Formula	Symmetry	System	Method	Result	experiment
Na₃CoO₄	Pmn2₁, orthorhombic	-	r2SCAN	energy of formation -1.4 eV per atom	-
CaB₂S₄	I4̄, tetragonal	-	the Wannier-Mott model (on r²SCAN's masses and permittivity)	binding energy of the exciton by the Wannier-Mott model 0.364 eV; radius of the exciton by the Wannier-Mott model 3.7 Å	-
TlAgS	P2₁3, cubic	-	r²SCAN+rVV10	density 7.75 g/cm³; cohesive energy 3.11 eV/atom	-
LuFe₂O₄	Pm, monoclinic	-	r²SCAN+U	largest atomic moment 3.83 μB; magnetisation 0.00 T; lead of parallel spins over the best other order -82 meV per magnetic atom	LuFe2O4 (R-3m): net moment 0.414 μB/atom (a saturated moment, from the magnetisation)
K₂S₂O₆	P3̄m1, trigonal	-	PBE	density 2.30 g/cm³; cohesive energy 4.27 eV/atom	K2S2O6 (P321): density 2.278 g/cm³ (trigonal)
Fe4Cl13	P-1	-	r²SCAN+rVV10	energy of formation -1.0 eV per atom	-
LiAg3O2	Ibam	-	HSE06	theoretical band gap 1.8 eV	-
LiHCl2	P-421m	-	optB86b-vdW	volume 18 Å³ per atom	-
Ba₂NiF₆	I4/mmm, tetragonal	-	r²SCAN+rVV10	density 5.67 g/cm³; energy above competing phases -12 meV/atom; cohesive energy 5.24 eV/atom	-
FeTe₃I₂	Cmcm, orthorhombic	-	r2SCAN	volume 41 Å³ per atom	-
LiGdCl₄	I4₁/a, tetragonal	-	r2SCAN	bulk modulus 42 GPa	-
K₃BaRhO₅	P1, triclinic	-	r2SCAN	net moment 0.0 μB per atom	-
RbSc(CO₃)₂	R3̄m, rhombohedral	no spin	r2SCAN	density 3.11 g/cm³; cohesive energy 5.97 eV/atom	-
Cs₂NaFeF₆	Fm3̄m, cubic	-	r²SCAN+U	net moment 0.0 μB per atom	-
FeO	C2/c, monoclinic	-	r²SCANh	energy of formation -1.5 eV per atom	FeO (Fm-3m): formation enthalpy -271.9 kJ/mol (298 K)
PbZrO₄	I4₁/a, tetragonal	-	HSE06	theoretical least direct gap 2.97 eV	-